We ran r²SCAN+rVV10 on NaPtAsS2 [No. 4] and found that its average volume per atom is 21.5 Å3/atom. When W3Ni2CP [No. 227] is calculated with r²SCAN, the average volume per atom is 11.8 Å3/atom. We ran r²SCAN on Ni12Au7Ga4 [C2/m] and found that its average volume per atom is 13.9 Å3/atom. We ran r²SCAN+rVV10 on Ag3InSb2S6 [R3] and found that its average volume per atom is 25.3 Å3/atom. When SrNi2In3 [No. 191] is calculated with r²SCAN, the average volume per atom is 20.6 Å3/atom. When TaWB2 [No. 26] is calculated with r²SCAN, the average volume per atom is 10.8 Å3/atom. When NaVN2 [No. 146] is calculated with r²SCAN, the average volume per atom is 15.8 Å3/atom. We ran r²SCAN+rVV10 on Zn11SnTe8Se4 [P1] and found that its average volume per atom is 26.9 Å3/atom. When PtTiS4 [P2/m] is calculated with r²SCAN+rVV10, the average volume per atom is 19.3 Å3/atom. We ran r²SCAN on HfBeC [No. 194] and found that its average volume per atom is 10.0 Å3/atom. We ran r²SCAN on Ta12Sb3Se2 [No. 65] and found that its average volume per atom is 20.9 Å3/atom. We ran r²SCAN on KNa2CuGe3Si [Pmn21] and found that its average volume per atom is 24.2 Å3/atom. We ran r²SCAN on LiRuO3 [No. 148] and found that its average volume per atom is 10.6 Å3/atom. When Mg2AlSiSe4 [No. 164] is calculated with HSE06, the average volume per atom is 23.3 Å3/atom. We ran HSEsol on RhTaO4 [Pbcn] and found that its average volume per atom is 10.8 Å3/atom. We ran HSE06 on ZnGa7Al7PbAs16 [No. 5] and found that its average volume per atom is 23.4 Å3/atom. We ran r²SCAN+U on FeO [No. 15] and found that its average volume per atom is 10.3 Å3/atom. In experiments on FeO (R-3m), the volume is 10.07 Å³/atom (8 K, diffraction). When Cu6Ge5O14(CO4) [P1] is calculated with r²SCAN+U, the average volume per atom is 16.1 Å3/atom. When Li3YN2 [No. 164] is calculated with r²SCAN, the average volume per atom is 9.8 Å3/atom. When SnSe2 [No. 33] is calculated with r²SCAN, the average volume per atom is 32.2 Å3/atom. Measurements on SnSe2 (P-3m1) find a volume of 25.73 Å³/atom (diffraction). We ran r²SCAN on HfSi2N4 [No. 164] and found that its average volume per atom is 11.2 Å3/atom. We ran HSEsol on In17TaSb6S36 [No. 6] and found that its average volume per atom is 22.9 Å3/atom. We ran r²SCAN on Sc2Hf5NbN8 [No. 164] and found that its average volume per atom is 11.4 Å3/atom. We ran r²SCAN on HgTi2OTe2 [P4/mmm] and found that its average volume per atom is 24.9 Å3/atom. When NbTe2 [No. 36] is calculated with optB86b-vdW, the average volume per atom is 26.5 Å3/atom. As measured, NbTe2 (C2/m) has a volume of 26.20 Å³/atom (diffraction). When BaO [P4/nmm] is calculated with r²SCAN+rVV10, the average volume per atom is 19.8 Å3/atom. When BaNd2Sc2O7 [No. 136] is calculated with r²SCAN, the average volume per atom is 14.3 Å3/atom. When Cs3Sc8Zr4O8N8 [No. 150] is calculated with r²SCAN+rVV10, the average volume per atom is 14.1 Å3/atom. We ran r²SCAN+U on Ca5V3O13 [P-1] and found that its average volume per atom is 13.6 Å3/atom. We ran r²SCAN+rVV10 on TiH6C2P2O6 [No. 173] and found that its average volume per atom is 12.2 Å3/atom. We ran r²SCAN on Ba2Sr2HfZr3O12 [No. 14] and found that its average volume per atom is 14.3 Å3/atom. We ran r²SCAN on Cu2TaPdTe4 [No. 111] and found that its average volume per atom is 27.1 Å3/atom.